First-principles data

When NO2 (P21/c) is measured, the volume is 13.54 Å³/atom (228 K, diffraction). At the r²SCAN+D4 level, NO2 (P31) shows a mean atomic volume of 12.9 Å3/atom.
According to r2SCAN meta-GGA, Gd₂GaGe₂ (P4/mbm) has a rigidity modulus of 36 GPa and an elastic modulus (E) of 93 GPa.
At the r2SCAN meta-GGA level, YFeNiGeSi (Imm2) shows a net magnetic moment μ of 0.00 μ_B/atom.
According to r2SCAN meta-GGA, BaInSn (P6₃/mmc) has a calculated electronic band gap of 0.00 eV.
At the r2SCAN meta-GGA level, LuScIr₆B₄ (P6/mmm) shows a heat of formation of -0.70 eV atom⁻¹.
According to r2SCAN meta-GGA, Co3Ni3Pt2 (R-3m) has an energy of the lowest non-ferromagnetic order relative to the ferromagnetic state of 107 meV per magnetic atom.
According to r²SCAN+rVV10, Mn₃Rh₄Sb₃ (Imm2) has a calculated electronic band gap of 0.00 eV.
According to r2SCAN meta-GGA, LuBC (Cmcm) has a density ρ of 9.21 g/cm³, an energy relative to the most stable decomposition products of 34 meV atom⁻¹, an atomisation energy per atom of 6.65 eV atom⁻¹ and a Fermi-level density of states of 0.17 per eV per atom.
According to r²SCAN+U, Cr₅O₈ (P1̄) has a maximum local magnetic moment of 2.31 Bohr magnetons, a saturation magnetic polarisation J_s of 0.00 T, an absolute spin polarisation at the Fermi level of 0.0 % and an energy of the lowest non-ferromagnetic order relative to the ferromagnetic state of -11.2 meV per magnetic atom.
At the r2SCAN meta-GGA level, LiLuRhPt (F4̄3m) shows a mean atomic volume of 16.2 Å3/atom.
At the HSE06 hybrid DFT level, potassium hexachloroniobate(V) (Cc) shows a calculated electronic band gap of 3.31 eV.
According to r²SCAN+rVV10, NaCaAs (F4̄3m) has a net magnetic moment μ of 0.00 μ_B/atom.